First-principles data

formula, space group, theory, result, expt.
chloryl fluoride, No. 8, HSE06+D3, computed band gap 5.24 eV, -
Mg6GdCa, No. 225, DFT (r2SCAN), total magnetic moment per atom 1.09 μB per atom, -
MoHg2LaF6, No. 225, r2SCAN+U, E_f -2.76 eV atom⁻¹, -
FeSeS, No. 31, hybrid DFT (HSE06), computed Eg (direct) 2.30 eV, -
SiAsH, No. 198, r2SCAN+rVV10, E_f -0.02 eV atom⁻¹, -
half-Heusler RhScTe, -, DFT-PBE, atomic volume 20.9 Å^3/atom, -
IrNa4O5, No. 2, DFT (r2SCAN), largest atomic magnetic moment 1.08 μB; μ_0M_s 0.00 T; magnetic energy difference ΔE = E_other − EFM (lowest-energy other order) -26 meV per magnetic atom, -
FeMnP, No. 186, DFT (r2SCAN), largest atomic magnetic moment 3.25 μB; μ_0M_s 0.00 T; Fermi-level spin polarization magnitude 0.0 %; magnetic energy difference ΔE = E_other − EFM (lowest-energy other order) -70 meV per magnetic atom, FeMnP (Pnma): ordered moment = 2.6 μB (for Mn)
TaRhHg2O6, No. 12, DFT (r2SCAN), total magnetic moment per atom 0.00 μB per atom, -
ZnHg2Te2Cl2, No. 24, r2SCAN+rVV10, E_f -0.67 eV atom⁻¹, -
NiHf2, No. 140, DFT-PBE, K0 132 GPa, -
rubidium hexafluoroplumbate(IV), No. 164, the RPA on the volume (on PBE's orbitals), RPA equilibrium volume 17.39 Å^3/atom, -
NaKO, No. 70, hybrid DFT (HSE06), computed Eg (direct) 3.21 eV, -
Mn2PrNaSe4, No. 74, DFT (r2SCAN), atomic volume 23.5 Å^3/atom, -
PbBaBr4, No. 13, r2SCAN+rVV10, ρ 5.07 g/cm3; energy above the convex hull of competing phases 37 meV atom⁻¹; cohesive energy per atom 3.65 eV atom⁻¹, -
Mn2Be2ZnS5, No. 156, r2SCAN+rVV10, ρ 3.29 g/cm3; energy above the convex hull of competing phases 66 meV atom⁻¹; cohesive energy per atom 4.24 eV atom⁻¹, -
VCr4CuS8, No. 156, DFT (r2SCAN), E_f -0.97 eV atom⁻¹, -
Ta5C4, No. 87, DFT-PBE, ρ 14.39 g/cm3; energy above the convex hull of competing phases 23 meV atom⁻¹; cohesive energy per atom 8.63 eV atom⁻¹; total DOS at the Fermi energy 0.33 per eV per atom, -
Rb2PdCl4, P4/mmm, DFT-PBE, atomic volume 34.5 Å^3/atom, -
AlCu3S3, No. 148, hybrid DFT (HSE06), computed band gap 1.69 eV, -
Ca2MgIr2, C2/c, DFT (r2SCAN), E_f -0.39 eV atom⁻¹, -
Cd2SiTe4, P-42m, HSEsol, total magnetic moment per atom 0.00 μB per atom, -
rhombohedral Gd2Fe17, R-3m, DFT-PBE, E_f 0.00 eV atom⁻¹, "formation enthalpy = -43.6 kJ/mol, or -0.0238 eV per atom (at 298 K, by solution calorimetry)"
Co4H, No. 221, DFT (r2SCAN), largest atomic magnetic moment 2.15 μB; μ_0M_s 1.79 T; Fermi-level spin polarization magnitude 74 %, -